Computed values

Compound; Symmetry; Functional; Calculated band gap [eV]; measured
monoclinic magnesium metaborate (MgB2O4); P21/c; PBE0; 7.8; -
orthorhombic sodium mercury oxide Na2Hg2O3; Imm2; DFT-HSE06; 3.1; -
orthorhombic rubidium metaphosphate (RbPO3); Cmcm; DFT-HSE06; 6.4; -
monoclinic barium gold iodide Ba2AuI5; C2/m; DFT-HSE06; 4.1; -
rhombohedral chromium zirconium iodide CrZr6I12; R-3; DFT-HSE06; 1.6; -
monoclinic iron gallium sulfide FeGaS3; Cm; DFT-HSE06; 2.1; -
trigonal intermetallic BaMg5Bi4; P-3m1; DFT-HSE06; 0.6; -
Rb2SnTeO6; P-31c; r2SCAN+rVV10; 3.2; -
monoclinic indium gallium sulfide In3GaS4; Cm; DD-r2SCANH with spin-orbit coupling; 2.4; -
orthorhombic antimony sulfobromide (SbSBr); Pnma; DFT-HSE06; 2.4; band gap 2.2 eV
Cs3Ag3P2; R-3m; HSE06 with spin-orbit coupling; 2.1; -
rhombohedral lanthanum lutetium oxide (LaLuO3); R3c; DD-RSH-CAM with spin-orbit coupling; 7.0; LaLuO3 (Pnma): optical gap 5.6 eV (at an unstated temperature, on a single crystal)
rhombohedral strontium hafnium fluoride SrHfF6; R-3m; DFT-HSE06; 9.1; -
tetragonal magnesium indium selenide (MgIn2Se4); I-4; DFT-HSE06; 2.3; -
NaCrF4; P21/c; DFT-HSE06; 5.1; -
monoclinic potassium tantalum selenide KTaSe3; P21; DFT-HSE06; 0.2; -